Computed values

According to our DFT code (PBEsol), Si: silicon with 1 As, 2 N and 1 H added, in charge state +1, structure 30e749 has an energy from the start of -0.24 eV. According to VASP (PBE, full mesh), O–Ge in 3 µm of silicon, doped to 1.5e14 cm⁻³ has a last level's depth under the conduction edge of 0.270 eV and a log10 of the dark current of -18.8 A/cm². At the r2SCAN+rVV10 level, β-lead fluoride shows a formation energy of -2.58 eV/atom. In experiments on it, the formation enthalpy is -161.6 kcal/mol (β, 298 K). At the a learned potential, on a structure that the potential relaxed and DFT didn't level, CaPtAl<sub>4</sub>Si<sub>2</sub> (space group R-3m) shows a volume by a learned potential, on a structure that it relaxed and DFT didn't of 19.33 Å³ per atom, a formation energy by a learned potential, on a structure that it relaxed and DFT didn't of -0.549 eV per atom and an energy above rivals by a learned potential, on a structure that it relaxed and DFT didn't of 2 meV per atom. At the VASP (PBEsol) level, boron-doped diamond (C) with [B] = 10^17.4 cm⁻³ grown at 1100 °C (remark: an upper limit) shows a log10 of the compensating charge per cm³ of 12. At the r²SCAN level, La<sub>2</sub>Pt (space group Pnma) (treated as non-magnetic) shows a calculated band gap of 0.00 eV. At the GGA-PBE level, BaRhPb (space group Pnma) shows a volume of 27.4 Å³/atom. At the r²SCAN level, PbLu<sub>3</sub>V<sub>4</sub>O<sub>16</sub> (space group I-4) (gap: HSE06, wavelength: 589, thickness: 500) shows a calculated Kane energy of the transition across the least direct gap of 0.01 eV. At the r²SCAN level, KCuSc2S4 (space group R3m) shows a density of 3.25 g/cm³, an energy above competing phases of 19 meV/atom and a cohesive energy of 4.83 eV/atom. At the DFT code (r2SCAN) level, ⅓ Br + ⅓ CN + ⅓ I on the Si face of 3C-SiC(111) at +3% strain shows an ionisation potential of 7.43 eV and an electron affinity of 5.92 eV. According to r²SCAN, SrNbF<sub>7</sub> (space group P312) has a formation energy of -3.60 eV/atom. At the r²SCAN level, NbPtGe (space group Pnma) shows a density of 12.45 g/cm³, an energy above competing phases of -14 meV/atom, a cohesive energy of 5.91 eV/atom and a states at Fermi level of 0.53 per eV per atom. At the r2SCAN+rVV10 level, LiPO<sub>3</sub> (lithium metaphosphate) (space group Cc) shows a calculated band gap of 6.38 eV. According to our DFT code (PBEsol), MgO: MgO with 2 B and 1 N added, and 1 Mg and 1 O removed, in charge state +1, structure 0dd943 has an energy from the start of 0.00 eV. According to GGA-PBE, LuIn (space group P4/mmm) has a net magnetic moment of 0.00 μB/atom. At the HSE level, W2O3Se5 (space group Cc) shows a calculated least direct gap of 2.17 eV. At the a learned potential, which relaxed it where DFT didn't level, Ti<sub>6</sub>CN<sub>6</sub> (space group R-3) shows a volume, as a learned potential alone relaxes it of 9.97 Å³ per atom, a formation energy, as a learned potential alone relaxes it of -1.500 eV per atom and an energy above rivals, as a learned potential alone relaxes it of 158 meV per atom. At the r²SCAN level, CuGaI<sub>4</sub> (space group I-4) shows a volume of 37.9 Å³/atom. Measurements on it find a volume of 35.91 Å³/atom (diffraction). At the r2SCAN+rVV10 level, silver subfluoride (Ag2F) (space group P-3m1) shows a density of 8.96 g/cm³, a cohesive energy of 3.27 eV/atom and a states at Fermi level of 0.11 per eV per atom. In experiments on Ag2F (P-3m1), the density is 8.78 g/cm³ (calculated from crystal structure, X-ray density). At the r²SCAN level, CaYSi<sub>4</sub>N<sub>7</sub> (space group P6<sub>3</sub>) shows a volume of 11.6 Å³/atom. According to optB86b-vdW, La<sub>3</sub>PtTeI<sub>2</sub> (space group R3m) has a formation energy of -1.41 eV/atom. According to GGA-PBE, KPa<sub>4</sub>Sb<sub>5</sub> (space group R-3m) has a formation energy of -0.45 eV/atom. At the GGA-PBE level, rock-salt ZrC (space group Fm-3m) shows a volume of 13.1 Å³/atom. In the lab, it shows a volume of 12.98 Å³/atom (298 K, diffraction). At the r²SCAN level, GaAsO4 (space group P-421m) shows a formation energy of -1.61 eV/atom. In the lab, GaAsO4 (P3121) shows a formation enthalpy of -240.6 kcal/mol (298 K). According to GGA-PBE, a (001) slab of KZrRh<sub>5</sub>As<sub>2</sub> (space group P4/mmm) (same orientation, cut at a different position) has a surface energy of 0.48 J/m2. At the r²SCAN level, LuAgGe (space group P-62m) shows a density of 10.04 g/cm³, an energy above competing phases of -57 meV/atom, a cohesive energy of 4.33 eV/atom and a states at Fermi level of 0.10 per eV per atom. According to BEEF-vdW, LaRhBi (space group Pnma) (compare: mixture) has a formation energy in BEEF-vdW of -0.749 eV per atom, a spread of the formation energy over BEEF-vdW's ensemble of 0.125 eV per atom, a spread of the energy above the mixture of its competing phases of 62 meV per atom and a share of the ensemble in which it lies below the mixture of its competing phases of 41 %. According to r²SCAN, perovskite cesium calcium hydride has a density of 3.00 g/cm³, an energy above competing phases of 6 meV/atom and a cohesive energy of 2.46 eV/atom. At the VASP (HSE06 single points, Freysoldt) level, 3-fold coordinated V<sub>O</sub> with a neighboring Y atom in HfO<sub>2</sub> for Δμ(O) = −2 eV shows a depth of the first electron of 1.94 eV, a relaxation energy of the first electron of 1.18 eV and a binding energy of 0.802 eV. According to r²SCAN, PdP<sub>3</sub> (palladium triphosphide) (space group Im-3) has a formation energy of -0.29 eV/atom. At the RPBE level, a (10-10) slab of Ni<sub>7</sub>B<sub>3</sub> (space group P6<sub>3</sub>mc) shows an adsorption energy of C by RPBE of 1.96 eV, an adsorption energy of O by RPBE of -0.53 eV and an adsorption energy of C less that of O by RPBE of 2.49 eV. At the DFT code (PBEsol) level, InSe: monolayer InSe with 1 F and 2 O added, structure 0d6a11 shows an energy from the start of -4.37 eV.